Simulation summary

## HfTiN2 in P-3m1, on the lattice of HfMoN2
DFT-r2SCAN results
density of states at the Fermi level: 0.535 states/eV per atom
mean Fermi velocity: 4.096 10⁵ m/s

## In3Ga in Cmmm
DFT-PBE results
remark: doubtful
mean Fermi velocity: 11.52 10⁵ m/s

## rock-salt CsF in Fm-3m
DFT-PBE results
lattice constant a: 6.117 Å
density: 4.409 g/cm³
mean distance to the nearest neighbour: 3.058 Å
expt.: a = 6.01 Å (cF8), density 4.64 g/cm³ (single crystal)

## SiGe in No. 156
PBEsol0 results
calculated smallest direct gap: 1.899 eV

## MoCSi in No. 107, +1.6% biaxial strain parallel to (001)
DFT-PBEsol results
strain normal to the (001) plane: -0.462 %

## Ba3Sn2O7 in I4/mmm
DFT-r2SCAN results
remark: doubtful
hole mass (harmonic mean over directions): 1.476 m_e

## niobium carbide (NbC) in No. 225, same cell size and shape as HfC
DFT-PBE results
elastic constant C44: 144.3 GPa
Poisson's ratio (Hill average): 0.183
longitudinal speed of sound in a polycrystal: 7.414 km/s
transverse speed of sound in a polycrystal: 4.618 km/s
elastic Debye temperature: 651.3 K
expt.: unstrained NbC (Fm-3m): Debye temperature 742 K (from elastic constants, per gram-atom of alloy); unstrained NbC (cubic, Fm-3m): Poisson's ratio 0.22 (293 K); unstrained NbC (rock salt, Fm-3m): C44 150 GPa (single crystal)

## rock-salt GeSe in Fm-3m
DFT-PBEsol results
volume: 21.5 Å³/atom
expt.: GeSe (Pnma): volume 22.91 Å³/atom (diffraction)

## TmNi2B2C (thulium nickel borocarbide) in No. 139, +4.5% shear deformation between [001] and [100]
DFT-PBE results
net moment: 0.24 μB/atom

## Pd<sub>4</sub>Se<sub>3</sub>S<sub>5</sub> in No. 146, +0.8% biaxial strain parallel to (0001)
DFT-PBE results
volume: 19.1 Å³/atom

## Ga6AlSb7 in Imm2
DFT-r2SCAN results
volume: 29.0 Å³/atom

## NiZnO4 in Amm2
rev-vdW-DF2 results
density of states within about 0.2 eV of the Fermi level: 0.490 states/eV per atom

## manganese sulfide (MnS) in No. 225
PET-OMat-S (machine-learned potential) results
remark: not the ground state
volume: 15.4 Å³/atom
expt.: volume 17.82 Å³/atom (diffraction)

## AsF4I in P4/nmm
PBE+D3(BJ) results
energy of formation: -1.39 eV/atom

## Hf3TiAl2C2 in P-3m1, P-3m1 order with 17% unlike pairs
DFT-r2SCAN results
energy of formation: -0.80 eV/atom

## O2-type lithium cobaltate, biaxial ε∥ = -2.25%, (0001) plane
DFT-PBEsol results
volume: 7.7 Å³/atom
expt.: unstrained LiCoO2 (R-3m): volume 8.06 Å³/atom (diffraction)